First-principles data

Q: What does optPBE-vdW give for Ra3SrO4 in No. 65?
A: The calculated smallest direct gap is 1.993 eV.

Task: estimate the WC result for BaCe2Se3 in P-3m1.
Answer: density of states within about 0.2 eV of the Fermi level 2.854 states/eV per atom, spin polarisation near the Fermi level 74.99 % and largest spin moment on one atom 0.839 μB

Q: What does DFT-r2SCAN give for ordered Cd0.2Zn0.8S0.8Se0.2 in No. 160?
A: The volume is 21.2 Å³/atom.

Task: estimate the r²SCAN+D4 result for trigonal Se in P3121 (-1% biaxial strain in the (10-10) plane).
Answer: calculated band gap 1.22 eV
In experiments on unstrained Se (P3121), the band gap is 1.8 eV (298 K).

Q: What does DFT-r2SCAN give for Ga3B4Sb7 in No. 160?
A: The density of states within about 0.4 eV of the Fermi level is 0.070 states/eV per atom.

Q: What does AM05 give for W2Co in I4/mcm?
A: The formation energy is -0.02 eV/atom.

Q: What does DFT-PBEsol give for NaGaTe2 in No. 115?
A: The formation energy is -0.47 eV/atom.

Q: What does DFT-HSE06 give for hexagonal YSi2 (ε_[1-100] = +2.4%, uniaxial)?
A: The lowest optical phonon at the zone centre (negative if imaginary) is 104.9 cm⁻¹.

Task: estimate the r²SCAN+D3(BJ) result for Sr3Bi2Se6 in No. 166 (ε_[1-100] = -1%, uniaxial).
Answer: lowest optical phonon at the zone centre (negative if imaginary) 22.83 cm⁻¹

Q: What does DFT-PBEsol give for SrPbTi2SnO8 in No. 8?
A: The static dielectric constant is 37.6.

Q: What does r²SCAN+rVV10 give for W2TiCr3 in No. 38?
A: The formation energy is 0.15 eV/atom.

Task: estimate the optB86b-vdW result for CaPdRuGe2 in No. 119.
Answer: formation energy -0.62 eV/atom

Task: estimate the TASK result for ordered AlTe0.75Se0.25At in No. 1.
Answer: hole mass (harmonic mean over directions) 0.715 m_e

Q: What does DFT-HSE06 give for LiO in No. 12 (P = 1.5 GPa)?
A: The calculated band gap is 4.98 eV.
Measurements on LiO (P63/mmc) at ambient pressure find an optical gap of 3.0 eV (powder, 295 K, UV/Vis diffuse reflectance).

Q: What does DFT-r2SCAN give for ordered Cd0.25Hg0.25Zn0.5Te0.75Se0.25 in No. 8?
A: The volume is 30.2 Å³/atom.

Q: What does r²SCAN+SOC give for Hg2ZnSSe2 in No. 44?
A: The volume is 25.6 Å³/atom.